Relaxed structures from a DFT study of interstitial Cr in YOF (R-3m)

They can include metastable forms and reference structures, such as a clean host or a free molecule. Learned potentials proposed many of the starting structures, and made any amorphous part.

A periodic cell (CrF22O22Y22, charge +4, atomic moments summing to 1.8 μB), relaxed in r2SCAN with forces of up to 0.17 eV/Å left:
67
Lattice="7.5924 -6.5752 0 -7.5924 -2.1917 6.2998 -1.8981 -7.6711 -6.2998" pbc="T T T"
F 1.968 -12.026 -5.555
F -0.015 -8.767 -5.648
Y 1.842 -9.855 -4.795
Y 3.81 -13.104 -4.488
Y -1.86 -9.871 -4.52
O 3.918 -10.68 -4.027
O -1.855 -7.647 -3.965
O 0.1 -10.894 -3.929
Cr 4.038 -8.854 -3.107
O 2.459 -9.577 -2.407
O -0.012 -13.153 -2.303
O -5.709 -9.874 -2.259
O -1.903 -9.874 -2.28
O 3.913 -7.016 -2.339
O 0.039 -6.561 -2.269
O -3.789 -6.541 -2.276
O 5.408 -9.64 -2.241
Y -3.816 -10.963 -1.814
Y -5.738 -7.699 -1.764
Y -1.867 -7.694 -1.755
Y -0.064 -10.997 -1.747
Y 0.074 -4.404 -1.707
Y 1.849 -7.573 -1.608
Y 3.815 -11.146 -1.449
Y 5.83 -7.558 -1.342
F -1.871 -12.093 -0.793
F 0.137 -8.867 -0.788
F -3.801 -8.676 -0.763
F 1.832 -11.891 -0.735
F -7.645 -8.801 -0.741
F 2.025 -5.457 -0.745
F -1.827 -5.425 -0.683
F -0.022 -2.254 -0.671
F 3.877 -8.781 -0.411
F -4.013 -10.969 0.402
F -1.917 -14.343 0.626
F -5.768 -7.584 0.617
F -0.039 -10.922 0.713
F -1.833 -7.767 0.67
F 1.856 -7.627 0.701
F 0.12 -4.395 0.697
F 5.8 -7.566 0.848
F -3.8 -4.532 0.778
Y -1.74 -12.247 1.406
Y -3.888 -8.66 1.484
Y -7.574 -8.814 1.741
Y 0.065 -8.741 1.683
Y 3.811 -8.76 1.799
Y -5.707 -5.474 1.777
Y -1.845 -5.494 1.752
Y 1.943 -5.458 1.759
O -2.367 -10.21 2.083
O -5.601 -9.876 2.245
O -1.872 -3.303 2.223
O 1.898 -9.85 2.272
O -3.803 -6.656 2.325
O -7.633 -6.601 2.338
O 0.034 -6.596 2.271
O 3.823 -6.559 2.299
O -0.099 -8.836 3.916
O -5.712 -5.497 3.977
O -1.892 -5.494 3.981
Y 0.003 -6.615 4.488
Y -3.766 -6.548 4.529
Y -5.705 -3.29 4.527
F -3.909 -4.488 5.507
F -1.966 -7.635 5.62

A periodic cell (CrF22O22Y22, charge +5, atomic moments summing to 0.9 μB), relaxed in r2SCAN with forces of up to 0.19 eV/Å left:
67
Lattice="7.5924 -6.5752 0 -7.5924 -2.1917 6.2998 -1.8981 -7.6711 -6.2998" pbc="T T T"
F -0.004 -8.667 -5.637
F 2.009 -11.999 -5.545
Y 1.699 -9.857 -4.841
Y 3.766 -13.221 -4.596
Y -1.909 -9.891 -4.542
O 3.787 -10.205 -4.191
O 0.037 -10.909 -3.978
O -1.893 -7.656 -4.038
Cr 3.795 -8.766 -3.153
O 0.06 -6.587 -2.357
O -3.803 -6.38 -2.431
O -0.022 -13.115 -2.323
O -1.894 -9.842 -2.309
O 2.284 -9.683 -2.286
O 5.31 -9.684 -2.313
O -5.704 -9.832 -2.216
O 3.806 -7.328 -2.113
Y -0.027 -10.965 -1.76
Y -3.785 -10.948 -1.843
Y -5.749 -7.62 -1.786
Y -1.897 -7.634 -1.833
Y 0.081 -4.427 -1.696
Y 1.71 -7.656 -1.478
Y 5.895 -7.678 -1.463
Y 3.797 -11.081 -1.335
F -3.795 -8.468 -0.869
F -1.823 -12.061 -0.752
F 1.825 -12.011 -0.658
F 0.001 -8.838 -0.726
F -7.681 -8.703 -0.686
F -1.818 -5.457 -0.703
F 2.034 -5.513 -0.739
F 0.007 -2.293 -0.667
F 3.844 -9.007 -0.313
F -3.84 -10.716 0.31
F -2.03 -14.213 0.737
F 0.002 -10.889 0.723
F -5.771 -7.693 0.7
F -1.822 -7.713 0.652
F 0.091 -4.447 0.683
F 1.824 -7.666 0.751
F 5.758 -7.629 0.762
F -3.795 -4.68 0.865
Y -3.793 -8.644 1.33
Y -1.708 -12.068 1.478
Y -7.671 -8.723 1.692
Y 0.027 -8.762 1.758
Y 3.788 -8.778 1.841
Y -5.693 -5.516 1.829
Y -1.841 -5.529 1.782
Y 1.901 -5.478 1.763
O -1.886 -3.319 2.213
O -5.308 -10.042 2.308
O -2.281 -10.04 2.281
O 1.895 -9.884 2.305
O 0.024 -6.611 2.32
O 3.791 -6.582 2.281
O -3.786 -6.769 2.426
O -7.649 -6.563 2.353
O -0.034 -8.817 3.976
O -5.696 -5.495 4.034
O -1.891 -5.472 4.015
Y -0.001 -6.576 4.534
Y -5.681 -3.26 4.538
Y -3.763 -6.505 4.591
F -2.005 -7.727 5.541
F -3.857 -4.426 5.534

A periodic cell (CrF44O44Y44, charge +4, atomic moments summing to 1.8 μB), relaxed in r2SCAN:
133
Lattice="-1.8981 -1.0959 12.5995 -11.3886 2.1917 -6.2998 3.7962 -10.9587 -6.2998" pbc="T T T"
O -7.561 -8.763 -10.28
O -5.687 -7.668 -8.608
O -7.622 -4.389 -8.621
Y -3.822 -8.723 -8.059
Y -5.718 -5.498 -8.082
Y -7.57 -8.757 -8.03
F -1.829 -9.853 -7.029
F -3.807 -6.573 -6.995
F -9.48 -3.264 -6.971
F -7.544 -6.549 -6.942
F -7.589 -8.752 -5.592
F -3.753 -8.755 -5.631
F 0.013 -8.771 -5.606
F -9.453 -5.451 -5.564
F -1.968 -5.488 -5.568
F -5.608 -5.45 -5.552
F -7.597 -2.113 -5.623
F -9.498 1.071 -5.629
Y -5.834 -3.287 -4.853
Y -5.67 -9.868 -4.596
Y -3.787 -6.661 -4.6
Y -7.577 -6.566 -4.555
Y -7.657 0.042 -4.593
Y -1.865 -9.852 -4.543
Y 1.924 -9.846 -4.519
Y 0.029 -6.622 -4.542
Y -9.525 -3.281 -4.535
O -3.798 -3.852 -4.097
O -5.676 -7.672 -4.023
O -1.894 -7.664 -4.003
O 1.894 -7.676 -3.993
O -5.458 -1.222 -3.962
O -9.48 -1.097 -3.99
O -7.533 -4.322 -3.937
Cr -3.796 -2.189 -3.155
O -5.7 -9.846 -2.32
O -1.88 -9.821 -2.317
O 1.931 -9.845 -2.269
O -7.606 -6.578 -2.292
O 0.017 -6.586 -2.264
O -3.783 -6.494 -2.349
O -9.516 -3.294 -2.264
O -2.129 -3.16 -2.339
O -11.382 -0.003 -2.274
O -7.611 0.02 -2.331
O -5.24 -3.025 -2.219
O -3.793 -0.521 -2.206
Y -5.703 -7.681 -1.754
Y 0.033 -10.934 -1.748
Y -9.504 -7.681 -1.745
Y -1.875 -7.688 -1.73
Y 1.921 -7.672 -1.707
Y -7.681 -4.433 -1.692
Y 0.067 -4.426 -1.707
Y -9.53 -1.095 -1.724
Y -5.876 -0.985 -1.546
Y -3.735 -4.503 -1.436
Y -1.76 -1.097 -1.445
F -7.629 -8.797 -0.736
F -3.795 -8.738 -0.716
F -9.491 -5.495 -0.709
F -1.833 -5.458 -0.666
F -5.728 -5.395 -0.747
F -7.554 -2.258 -0.741
F 0.007 -2.271 -0.677
F -9.472 1.103 -0.686
F 0.013 -8.799 -0.635
F -3.554 -2.343 -0.381
F -9.535 -7.698 0.643
F -5.706 -7.641 0.634
F 0.037 -11.045 0.745
F -1.898 -7.697 0.713
F -7.617 -4.395 0.678
F 0.013 -4.402 0.723
F -9.452 -1.115 0.655
F -5.69 -1.076 0.699
F -3.795 -4.537 0.784
F -1.784 -1.031 0.782
Y -7.613 -8.767 1.706
Y -3.818 -8.749 1.728
Y -9.511 -5.49 1.729
Y -5.726 -5.504 1.746
Y -11.347 -2.193 1.724
Y -7.594 -2.202 1.738
Y 0.01 -8.757 1.753
Y -1.887 -5.504 1.796
Y -3.784 -2.188 1.813
Y 0.015 -2.199 1.784
O -5.693 -3.291 2.237
O -5.709 -9.853 2.264
O -1.909 -9.941 2.344
O 1.915 -9.86 2.292
O -7.623 -6.594 2.268
O -3.813 -6.616 2.314
O 0.005 -6.593 2.32
O -9.495 -3.286 2.273
O -1.89 -3.296 2.315
O -11.362 0.005 2.264
O -7.581 0.009 2.264
O -3.771 0.002 2.31
O -3.797 -8.775 4.001
O -0.018 -8.769 4.023
O -5.717 -5.484 3.988
O -1.909 -5.489 4.036
O -11.397 -2.191 3.99
O -7.599 -2.184 3.984
O -3.797 -2.19 4.061
Y -3.827 -6.587 4.542
Y -9.503 -3.281 4.515
Y -5.705 -3.294 4.486
Y -11.354 -0.008 4.535
Y -7.603 0.024 4.502
Y -1.905 -9.784 4.596
Y -0.023 -6.572 4.596
Y -1.895 -3.277 4.561
F -7.705 -4.452 5.518
F -5.693 -0.938 5.512
F -0.081 -10.988 5.556
F -1.941 -7.685 5.631
F -3.801 -4.404 5.603
F -0.037 -4.365 5.645
F -9.502 -1.079 5.576
F -1.871 -1.085 5.62
F -5.946 -3.128 6.675
F -0.017 -6.583 6.984
F -1.936 -3.221 7.041
F -7.657 -0.019 6.963
Y -5.755 -0.972 7.73
Y -3.609 -4.497 7.848
Y -1.806 -1.046 7.991
O -4.255 -2.455 8.513
O -1.875 -5.501 8.63
O -1.959 -1.159 10.235

A periodic cell (CrF44O44Y44, charge +2, atomic moments summing to 3.6 μB), relaxed in r2SCAN:
133
Lattice="-1.8981 -1.0959 12.5995 -11.3886 2.1917 -6.2998 3.7962 -10.9587 -6.2998" pbc="T T T"
O -7.598 -8.769 -10.305
O -5.691 -7.692 -8.592
O -7.594 -4.378 -8.329
Y -5.556 -5.556 -8.094
Y -7.597 -8.792 -8.032
Y -3.778 -8.783 -8.021
F -1.892 -9.862 -6.971
F -3.773 -6.586 -6.993
F -7.596 -6.542 -6.909
F -9.481 -3.29 -6.919
Cr -7.593 -4.382 -6.313
F -9.514 -5.482 -5.659
F -5.676 -5.492 -5.66
F -7.587 -2.189 -5.672
F -7.594 -8.774 -5.606
F -3.801 -8.762 -5.605
F 0.012 -8.753 -5.593
F -1.901 -5.479 -5.606
F -9.489 1.106 -5.609
Y -1.894 -9.858 -4.557
Y 1.894 -9.881 -4.576
Y -0.018 -6.561 -4.575
Y -7.587 0.023 -4.551
Y -7.595 -6.722 -4.483
Y -3.784 -6.587 -4.55
Y -9.618 -3.215 -4.486
Y -5.564 -3.214 -4.488
O -7.592 -4.385 -4.306
O -5.688 -7.688 -3.98
O -1.902 -7.666 -4.001
O 1.92 -7.655 -3.991
O -3.772 -4.385 -3.984
O -9.495 -1.075 -3.987
O -5.683 -1.076 -3.986
O -5.692 -9.858 -2.277
O -1.898 -9.857 -2.286
O 1.891 -9.883 -2.292
O -3.802 -6.575 -2.279
O -0.024 -6.567 -2.294
O -7.601 -6.531 -2.281
O -9.451 -3.31 -2.286
O -5.727 -3.308 -2.29
O -1.893 -3.29 -2.281
O -11.386 0.002 -2.282
O -7.585 -0.001 -2.279
O -3.793 0.005 -2.277
Y 1.757 -7.749 -1.792
Y -9.516 -7.677 -1.705
Y -5.682 -7.676 -1.703
Y -1.92 -7.671 -1.721
Y -7.588 -4.381 -1.672
Y -3.779 -4.394 -1.708
Y -0.015 -4.367 -1.733
Y -9.483 -1.077 -1.707
Y -5.688 -1.077 -1.707
Y -1.901 -1.098 -1.726
F -3.801 -8.756 -0.669
F -0.022 -8.779 -0.691
F -7.6 -8.744 -0.687
F -5.69 -5.478 -0.672
F -1.899 -5.477 -0.676
F -7.588 -2.189 -0.674
F -3.812 -2.207 -0.692
F 0.004 -2.194 -0.676
F -9.491 1.087 -0.675
F -9.493 -5.477 -0.64
F 0.003 -10.95 0.697
F -9.494 -7.67 0.702
F -5.711 -7.665 0.707
F -1.892 -7.669 0.698
F -7.589 -4.383 0.664
F -3.797 -4.386 0.695
F -0.011 -4.379 0.701
F -9.486 -1.112 0.704
F -5.692 -1.095 0.691
F -1.906 -1.097 0.686
Y -7.598 -8.785 1.725
Y -3.794 -8.765 1.749
Y -9.496 -5.481 1.725
Y -5.675 -5.47 1.726
Y -1.92 -5.478 1.745
Y -11.402 -2.183 1.719
Y -7.566 -2.179 1.726
Y -3.793 -2.19 1.734
Y -0.015 -2.177 1.737
Y -9.477 1.075 1.748
Y -0.017 -8.772 1.755
O -5.696 -9.864 2.3
O -1.893 -9.856 2.307
O 1.884 -9.879 2.319
O -7.619 -6.555 2.305
O -3.797 -6.575 2.298
O -0.02 -6.574 2.321
O -9.482 -3.317 2.3
O -5.694 -3.29 2.29
O -1.899 -3.285 2.299
O -11.392 0.003 2.294
O -7.586 -0.001 2.297
O -3.797 -0.003 2.296
O -3.79 -8.77 4.017
O 0.001 -8.762 4.029
O -5.67 -5.477 4.003
O -1.893 -5.478 4.022
O -11.398 -2.171 4
O -7.574 -2.173 4.006
O -3.799 -2.2 4.008
Y -9.489 -3.125 4.501
Y -1.899 -9.863 4.582
Y -3.768 -6.577 4.574
Y -0.013 -6.584 4.595
Y -5.672 -3.28 4.564
Y -1.898 -3.289 4.569
Y -11.403 0.028 4.569
Y -7.578 0.025 4.577
Y -3.811 -0.024 4.571
F 0.001 -10.956 5.628
F -1.895 -7.666 5.626
F -3.797 -4.382 5.623
F 0.023 -4.391 5.608
F -9.49 -1.072 5.614
F -5.69 -1.098 5.623
F -1.901 -1.099 5.62
F -7.596 -4.398 5.68
F -0.002 -6.573 6.998
F -5.683 -3.279 6.999
F -1.888 -3.295 6.986
F -7.589 0.003 6.998
Y -3.776 -4.381 8.037
Y -5.679 -1.071 8.046
Y -1.913 -1.114 8.041
O -1.895 -5.475 8.596
O -3.796 -2.196 8.599
O -1.908 -1.092 10.321

A periodic cell (CrF44O44Y44, atomic moments summing to 1.8 μB), relaxed in r2SCAN:
133
Lattice="-1.8981 -1.0959 12.5995 -11.3886 2.1917 -6.2998 3.7962 -10.9587 -6.2998" pbc="T T T"
O -7.587 -8.762 -10.294
O -5.703 -7.658 -8.588
O -7.598 -4.388 -8.605
Y -7.596 -8.764 -8.021
Y -3.814 -8.74 -8.028
Y -5.697 -5.476 -8.046
F -1.904 -9.842 -6.981
F -7.585 -6.569 -6.976
F -3.795 -6.558 -6.984
F -9.487 -3.306 -6.986
F -7.611 -8.764 -5.599
F -0.001 -8.783 -5.616
F -3.8 -8.739 -5.609
F -9.493 -5.488 -5.607
F -5.679 -5.464 -5.615
F -1.893 -5.499 -5.618
F -7.64 -2.183 -5.646
F -9.493 1.115 -5.613
Y -5.758 -3.267 -4.662
Y 1.901 -9.866 -4.554
Y -5.703 -9.845 -4.573
Y -1.906 -9.847 -4.56
Y -7.598 -6.576 -4.564
Y 0.018 -6.602 -4.571
Y -9.504 -3.289 -4.56
Y -7.62 0.022 -4.566
Y -3.797 -6.526 -4.548
O -5.764 -1.052 -4.054
O -1.903 -7.656 -4.013
O 1.907 -7.683 -4.012
O -5.692 -7.649 -4.015
O -7.606 -4.382 -4.002
O -3.768 -4.241 -3.98
O -9.505 -1.102 -4
Cr -3.799 -2.189 -3.153
O -1.899 -9.852 -2.3
O 1.9 -9.864 -2.284
O -5.7 -9.843 -2.303
O -7.59 -6.563 -2.296
O -3.789 -6.578 -2.306
O 0.007 -6.603 -2.295
O -9.481 -3.291 -2.287
O -5.59 -3.188 -2.323
O -3.826 -0.14 -2.32
O -11.395 0.004 -2.279
O -7.654 0.041 -2.28
O -1.825 -3.332 -2.246
Y -7.555 -4.36 -1.758
Y -9.485 -7.671 -1.735
Y -5.694 -7.66 -1.742
Y -1.892 -7.678 -1.737
Y 1.904 -7.674 -1.733
Y 0.029 -4.406 -1.733
Y -9.513 -1.094 -1.731
Y -5.791 -1.036 -1.672
Y -3.749 -4.424 -1.639
Y -1.837 -1.117 -1.639
F -7.591 -8.758 -0.692
F 0.002 -8.784 -0.676
F -3.799 -8.745 -0.697
F -9.471 -5.483 -0.7
F -5.695 -5.455 -0.695
F -1.87 -5.524 -0.653
F -7.607 -2.196 -0.686
F 0.047 -2.199 -0.654
F -9.507 1.114 -0.671
F -3.771 -2.206 -0.563
F 0.002 -10.98 0.694
F -9.498 -7.677 0.676
F -5.697 -7.653 0.675
F -1.895 -7.691 0.697
F -7.586 -4.379 0.674
F -3.783 -4.419 0.731
F 0.002 -4.395 0.696
F -9.489 -1.088 0.684
F -5.717 -1.075 0.707
F -1.868 -1.091 0.734
Y -7.598 -8.763 1.733
Y -3.803 -8.758 1.737
Y -0.001 -8.777 1.743
Y -9.487 -5.482 1.722
Y -5.696 -5.479 1.738
Y -11.366 -2.193 1.731
Y -7.592 -2.186 1.737
Y -3.796 -2.191 1.75
Y -1.888 -5.494 1.752
Y 0.006 -2.193 1.75
O -1.906 -9.858 2.306
O 1.895 -9.875 2.296
O -5.701 -9.834 2.295
O -7.594 -6.574 2.284
O -3.795 -6.584 2.299
O 0.006 -6.594 2.304
O -9.484 -3.291 2.279
O -5.698 -3.286 2.282
O -1.891 -3.297 2.301
O -11.398 0.004 2.287
O -7.605 0.017 2.284
O -3.798 0.004 2.298
O -3.791 -8.78 4.013
O -0.002 -8.788 4.016
O -5.693 -5.483 4.002
O -1.886 -5.495 4.016
O -11.373 -2.185 4.001
O -7.6 -2.181 3.999
O -3.793 -2.192 4.018
Y -1.898 -9.911 4.548
Y -9.496 -3.286 4.549
Y -7.603 0.016 4.548
Y -3.789 -6.59 4.56
Y 0.009 -6.592 4.573
Y -5.694 -3.287 4.55
Y -1.898 -3.293 4.563
Y -11.375 0.002 4.56
Y -3.795 0.001 4.561
F -0.017 -10.974 5.615
F -1.895 -7.699 5.609
F -7.622 -4.388 5.565
F -3.774 -4.404 5.594
F -0.001 -4.39 5.616
F -9.492 -1.083 5.603
F -5.707 -1.059 5.568
F -1.904 -1.099 5.625
F -5.719 -3.271 6.863
F 0.016 -6.593 6.971
F -1.884 -3.281 6.986
F -7.621 0.046 6.953
Y -5.741 -1.052 7.937
Y -3.7 -4.442 7.973
Y -1.936 -1.119 8.058
O -1.836 -5.52 8.579
O -3.901 -2.289 8.623
O -1.885 -1.098 10.302

A periodic cell (CrF44O44Y44, charge +1, atomic moments summing to 0.9 μB), relaxed in r2SCAN:
133
Lattice="-1.8981 -1.0959 12.5995 -11.3886 2.1917 -6.2998 3.7962 -10.9587 -6.2998" pbc="T T T"
O -7.583 -8.765 -10.3
O -5.691 -7.673 -8.594
O -7.601 -4.387 -8.598
Y -5.699 -5.488 -8.052
Y -7.589 -8.767 -8.028
Y -3.805 -8.754 -8.035
F -1.889 -9.854 -6.982
F -7.585 -6.574 -6.979
F -3.793 -6.572 -6.988
F -9.502 -3.276 -6.987
F -7.605 -8.774 -5.604
F -0.003 -8.771 -5.611
F -3.793 -8.747 -5.61
F -9.485 -5.477 -5.608
F -5.682 -5.486 -5.616
F -1.907 -5.489 -5.617
F -7.595 -2.179 -5.618
F -9.479 1.084 -5.612
Y -5.76 -3.326 -4.678
Y -5.7 -9.854 -4.573
Y -1.902 -9.845 -4.552
Y -7.602 -6.591 -4.566
Y 0.008 -6.589 -4.564
Y -3.796 -6.55 -4.559
Y -9.502 -3.287 -4.563
Y -7.571 -0.011 -4.559
Y 1.903 -9.855 -4.547
O -5.69 -7.659 -4.012
O -1.904 -7.653 -4.006
O 1.895 -7.67 -4.005
O -7.594 -4.387 -3.997
O -3.796 -4.238 -3.995
O -5.57 -1.167 -3.997
O -9.474 -1.098 -4.005
Cr -3.796 -2.192 -3.15
O -5.703 -9.86 -2.299
O -1.896 -9.852 -2.295
O 1.907 -9.857 -2.284
O -7.588 -6.564 -2.293
O -3.799 -6.579 -2.302
O -0.004 -6.564 -2.287
O -9.48 -3.287 -2.288
O -5.569 -3.215 -2.305
O -2.022 -3.216 -2.303
O -3.796 -0.146 -2.305
O -11.381 -0.001 -2.288
O -7.594 0.003 -2.303
Y -9.481 -7.655 -1.734
Y -5.702 -7.684 -1.739
Y -1.891 -7.679 -1.732
Y 1.896 -7.663 -1.73
Y -7.572 -4.369 -1.742
Y -0.022 -4.373 -1.741
Y -9.499 -1.096 -1.732
Y -3.796 -4.46 -1.623
Y -5.76 -1.056 -1.624
Y -1.833 -1.058 -1.622
F -7.598 -8.77 -0.691
F -3.798 -8.766 -0.688
F 0.001 -8.768 -0.68
F -9.477 -5.474 -0.694
F -5.708 -5.474 -0.687
F -1.886 -5.475 -0.681
F -7.592 -2.203 -0.684
F 0.003 -2.205 -0.682
F -9.484 1.098 -0.683
F -3.795 -2.192 -0.562
F 0.014 -10.964 0.687
F -9.498 -7.674 0.679
F -5.696 -7.67 0.679
F -1.896 -7.672 0.688
F -7.593 -4.382 0.683
F -3.793 -4.419 0.724
F -0.001 -4.383 0.692
F -9.49 -1.095 0.684
F -5.722 -1.073 0.723
F -1.867 -1.081 0.725
Y -7.591 -8.776 1.73
Y -3.804 -8.759 1.732
Y 0.008 -8.755 1.739
Y -9.495 -5.48 1.728
Y -5.705 -5.487 1.744
Y -11.379 -2.192 1.732
Y -7.601 -2.193 1.744
Y 0.016 -2.192 1.75
Y -1.89 -5.488 1.753
Y -3.793 -2.19 1.757
O -5.69 -9.874 2.288
O -1.896 -9.859 2.302
O 1.893 -9.874 2.293
O -7.601 -6.581 2.285
O -3.798 -6.587 2.295
O 0.008 -6.578 2.299
O -9.498 -3.287 2.288
O -5.698 -3.288 2.279
O -1.891 -3.291 2.296
O -11.399 -0.001 2.288
O -7.603 0.01 2.29
O -3.795 0.005 2.296
O -3.791 -8.786 4.006
O -0.005 -8.78 4.012
O -5.695 -5.486 4.004
O -1.888 -5.49 4.01
O -11.405 -2.189 4.005
O -7.6 -2.189 4.004
O -3.793 -2.191 4.02
Y -9.507 -3.288 4.55
Y -5.697 -3.29 4.543
Y -7.601 0.008 4.547
Y -1.898 -9.889 4.558
Y -3.792 -6.593 4.552
Y 0.006 -6.584 4.573
Y -1.89 -3.287 4.555
Y -11.377 -0.001 4.563
Y -3.786 0.007 4.555
F -0.013 -10.953 5.616
F -1.902 -7.693 5.61
F -7.623 -4.399 5.575
F -3.769 -4.407 5.577
F -0.001 -4.385 5.616
F -9.491 -1.097 5.608
F -5.697 -1.06 5.576
F -1.897 -1.098 5.616
F -5.695 -3.287 6.862
F -0.008 -6.578 6.983
F -1.899 -3.276 6.984
F -7.606 -0.005 6.981
Y -3.731 -4.424 7.923
Y -5.695 -1.02 7.922
Y -1.918 -1.111 8.042
O -1.897 -5.483 8.603
O -3.921 -2.265 8.604
O -1.896 -1.093 10.296

A periodic cell (CrF44O44Y44, charge +3, atomic moments summing to 2.6 μB), relaxed in r2SCAN with forces of up to 0.11 eV/Å left:
133
Lattice="-1.8981 -1.0959 12.5995 -11.3886 2.1917 -6.2998 3.7962 -10.9587 -6.2998" pbc="T T T"
O -7.578 -8.764 -10.293
O -5.684 -7.675 -8.602
O -7.607 -4.386 -8.606
Y -5.706 -5.497 -8.07
Y -7.579 -8.76 -8.03
Y -3.81 -8.741 -8.046
F -1.851 -9.85 -6.999
F -7.562 -6.565 -6.96
F -3.794 -6.579 -6.999
F -9.49 -3.262 -6.977
F -7.603 -8.773 -5.595
F -0.002 -8.763 -5.6
F -3.769 -8.742 -5.614
F -9.467 -5.465 -5.586
F -5.642 -5.484 -5.588
F -1.946 -5.492 -5.599
F -7.578 -2.145 -5.603
F -9.49 1.07 -5.622
Y -5.807 -3.347 -4.776
Y -5.687 -9.863 -4.583
Y -7.593 -6.594 -4.565
Y -3.793 -6.608 -4.577
Y 0.013 -6.601 -4.553
Y -9.515 -3.281 -4.552
Y -7.621 0.019 -4.581
Y -1.892 -9.843 -4.534
Y 1.91 -9.845 -4.529
O -5.681 -7.669 -4.014
O 1.887 -7.667 -3.997
O -1.902 -7.65 -3.993
O -7.565 -4.364 -3.97
O -3.797 -4.063 -4.014
O -5.425 -1.247 -4.011
O -9.472 -1.093 -3.997
Cr -3.796 -2.192 -3.15
O -5.708 -9.856 -2.303
O -1.887 -9.838 -2.296
O 1.916 -9.849 -2.278
O -7.597 -6.566 -2.295
O 0.009 -6.567 -2.274
O -3.799 -6.547 -2.316
O -9.489 -3.29 -2.28
O -5.419 -3.127 -2.284
O -2.166 -3.136 -2.288
O -3.796 -0.317 -2.286
O -11.373 -0.001 -2.285
O -7.564 -0.009 -2.324
Y -9.489 -7.651 -1.734
Y -5.712 -7.694 -1.742
Y -1.877 -7.688 -1.724
Y 1.914 -7.666 -1.718
Y -7.623 -4.395 -1.717
Y 0.028 -4.401 -1.719
Y -9.509 -1.098 -1.727
Y -3.796 -4.511 -1.52
Y -5.806 -1.025 -1.528
Y -1.786 -1.035 -1.524
F -7.616 -8.781 -0.713
F -3.797 -8.764 -0.696
F 0.006 -8.778 -0.659
F -9.479 -5.473 -0.704
F -5.729 -5.441 -0.709
F -1.867 -5.449 -0.694
F -7.573 -2.231 -0.705
F -0.014 -2.237 -0.697
F -9.462 1.094 -0.69
F -3.784 -2.201 -0.474
F 0.035 -10.996 0.709
F -9.521 -7.682 0.661
F -5.7 -7.659 0.659
F -1.897 -7.673 0.696
F -3.791 -4.463 0.742
F -7.608 -4.385 0.684
F 0.006 -4.388 0.703
F -9.475 -1.105 0.674
F -1.835 -1.06 0.74
F -5.746 -1.049 0.737
Y -7.609 -8.772 1.718
Y -3.817 -8.75 1.725
Y 0.018 -8.743 1.742
Y -9.504 -5.486 1.73
Y -5.718 -5.49 1.749
Y -11.37 -2.189 1.727
Y -1.886 -5.492 1.772
Y -7.606 -2.197 1.753
Y -3.793 -2.188 1.785
Y 0.016 -2.192 1.766
O -5.703 -9.87 2.274
O -1.895 -9.89 2.316
O 1.903 -9.871 2.295
O -7.611 -6.589 2.278
O -3.807 -6.599 2.297
O 0.013 -6.581 2.304
O -9.506 -3.286 2.285
O -5.697 -3.287 2.257
O -1.892 -3.287 2.299
O -11.389 0.003 2.281
O -7.603 0.016 2.295
O -3.786 0.005 2.302
O -3.791 -8.788 3.994
O -0.013 -8.769 4.015
O -5.704 -5.485 3.998
O -1.888 -5.495 4.006
O -11.407 -2.194 3.997
O -7.598 -2.192 4.001
O -3.794 -2.192 4.043
Y -3.802 -6.595 4.534
Y -9.506 -3.287 4.534
Y -5.697 -3.291 4.515
Y -1.885 -3.282 4.548
Y -7.604 0.013 4.528
Y -1.901 -9.831 4.577
Y -0.007 -6.574 4.584
Y -11.364 -0.006 4.552
Y -3.772 0.011 4.551
F -0.053 -10.954 5.589
F -1.925 -7.696 5.615
F -7.655 -4.42 5.56
F -3.745 -4.43 5.563
F -0.015 -4.374 5.626
F -9.497 -1.091 5.596
F -1.882 -1.093 5.615
F -5.7 -1.015 5.559
F -5.707 -3.276 6.773
F -0.029 -6.573 6.99
F -1.917 -3.246 7.004
F -7.624 -0.03 6.993
Y -3.683 -4.453 7.828
Y -5.694 -0.968 7.82
Y -1.866 -1.083 8.017
O -1.926 -5.47 8.624
O -4.072 -2.352 8.585
O -1.926 -1.114 10.27
